Simulation summary

1. InGaAlN3 [Imm2]: MACE-MPA-0 (machine-learned potential) frequency of the lowest Γ-point optical mode (negative values denote imaginary frequencies) -168.8 cm⁻¹
2. V4BiAgO12 [P-1, #2]: SevenNet-0 (machine-learned potential) cell volume per atom 15.5 Å³/atom
3. ScFePd [Imma]: revPBE calculated bandgap energy 0.00 eV
4. Ga2B2N3As [P-6m2, #187], in the unit cell of Al2B2N3As: rev-vdW-DF2 effective mass of electrons 0.17 m0
5. PbCdCu2 [Fm-3m, #225]: PBEsol average DOS within approximately ±0.2 eV of the Fermi level 0.312 states/eV per atom, mean magnitude of the group velocity on the Fermi surface 11.28 10⁵ m/s, Hill-averaged shear modulus GH 0.73 GPa, Hill-averaged Young's modulus 2.18 GPa, C11 82.88 GPa, C12 80.45 GPa
6. rock-salt titanium carbide [Fm-3m, #225]: PBE average DOS within approximately ±0.2 eV of the Fermi level 0.151 states/eV per atom, mean magnitude of the group velocity on the Fermi surface 5.642 10⁵ m/s
7. Li3CsS2 [P-3m1, #164]: r2SCAN cell volume per atom 32.6 Å³/atom
8. tetragonal perovskite potassium niobate, (001) plane strained biaxially by -0.8%: PET-OMat-S (machine-learned potential) cell volume per atom 13.8 Å³/atom; vs expt.: unstrained KNbO3 (P4mm): volume 12.98 Å³/atom (diffraction)
9. Mn2CoNi [Pmmm]: PBE distance from cobalt to the furthest atom in its first coordination sphere 2.515 Å
10. CuAlCl4 [P-42c], -0.5% uniaxial strain along [001]: MACE-MPA-0+D3(BJ) (machine-learned potential) cell volume per atom 24.2 Å³/atom; vs expt.: unstrained CuAlCl4 (Pna21): volume 25.06 Å³/atom (293 K, diffraction)
11. MgHg4O5 [R3m]: SevenNet-l3i5+D3(BJ) (machine-learned potential) (remark: without LO-TO splitting) ω_max(Γ) 536 cm⁻¹
12. Al3InO6 [R3, #146]: MACE-MPA-0+D3(BJ) (machine-learned potential) cell volume per atom 9.5 Å³/atom
13. Nb5HfN6 [C2/m, #12]: r2SCAN cell volume per atom 10.9 Å³/atom
14. Ni4PtSi10 [R-3m, #166]: PBE average DOS within approximately ±0.4 eV of the Fermi level 0.286 states/eV per atom
15. D019 InTi3: PBEsol E_form -0.18 eV per atom
16. FeScLa2O6 [Pm, #6]: PBEsol theoretical density 5.278 g/cm³, average nearest-neighbor distance ⟨dNN⟩ 2.038 Å, a-axis lattice constant 5.869 Å, lattice constant b 3.998 Å, c lattice constant 6.648 Å, conventional unit cell angle β 106.8 deg
17. Al3Ga5Te8 [P3m1, #156]: LDA (remark: doubtful: the gap is so narrow that the bands may be inverted) effective mass of electrons 0.28 m0
18. cubic rhenium trioxide: optB88-vdW K0 247 GPa; vs expt.: bulk modulus 200 GPa (isothermal, linear PV fit)
19. thallium lead iodide (TlPbI3) [Pm-3m, #221]: PBE E_form -0.64 eV per atom
20. PbSiO4 [Cmmm, #65], in the unit cell of HfSiO4: PBEsol (remark: without LO-TO splitting) ω_max(Γ) 848 cm⁻¹
21. Ga2InYO6 [P-3m1, #164], (0001) plane strained biaxially by +1.5%: LDA effective mass of electrons 0.29 m0
22. CoCuNb2 [P4/mmm, #123]: vdW-DF-cx average DOS within approximately ±0.4 eV of the Fermi level 1.045 states/eV per atom, maximum spin magnetic moment on a single atom 0.118 Bohr magnetons
23. B-niobium(V) oxide: PBEsol calculated bandgap energy 2.59 eV; vs expt.: Nb2O5 (phase not stated): band gap 3.4 eV (n-type)
24. InRbCs2F6 [Fm-3m, #225], -1.5% [111] uniaxial strain: PBEsol effective mass of electrons 0.50 m0
25. Mn2ZnTe4 [Fd-3m, #227]: PBE magnetization M 1.12 μ_B/atom
26. AlGa3As4 [P3m1, #156], -0.75% [0001] uniaxial strain: MACE-MPA-0+D3(BJ) (machine-learned potential) frequency of the lowest Γ-point optical mode (negative values denote imaginary frequencies) 50.03 cm⁻¹
27. osbornite (titanium nitride), under uniaxial strain of +1% in the [001] direction, other dimensions fixed: MEAM (force field) (remark: without LO-TO splitting) ω_max(Γ) 465 cm⁻¹
28. MoCeSi [P4/nmm, #129]: PBEsol theoretical density 7.545 g/cm³, average nearest-neighbor distance ⟨dNN⟩ 2.714 Å, a-axis lattice constant 3.881 Å, c lattice constant 7.721 Å, mean distance between the molybdenum site and the 4 closest atoms 2.600 Å
29. AlInN2 [P3m1, #156]: PET-MAD-S 1.6 (machine-learned potential) C44 69.30 GPa
30. TaHf6C7 [R-3m, #166]: SevenNet-0 (machine-learned potential) E_form -0.96 eV per atom
31. wurtzite mercury sulfide [P63mc, #186]: PBE frequency of the lowest Γ-point optical mode (negative values denote imaginary frequencies) 25.44 cm⁻¹
32. 2H-SiC [P63mc], +0.5% biaxial strain in the (0001) plane: GFN1-xTB (tight binding) cell volume per atom 11.4 Å³/atom; vs expt.: unstrained SiC (P63mc): volume 10.34 Å³/atom (diffraction)